According to DFT-PBEsol, MgAgAs-type SnAuLu (at 2 GPa) has a V/N of 23.1 Å³ per atom. Experiment gives SnAuLu (F-43m) at ambient pressure a volume of 23.58 Å³/atom (diffraction).

According to WC, Cs2Se [Pnma] (started as Pnma) has a calculated band-gap energy of 1.83 eV.

At the DFT (r2SCAN) level, the strontium iron oxide Sr2Fe3O5 [P2/m, No. 10] shows a magnetization M of 0.00 μB/atom.

At the DFT-PBEsol level, MnFeGe4 [I422] (+2% biaxial strain in the (100) plane, other dimensions held) shows a magnetization M of 0.44 μB/atom.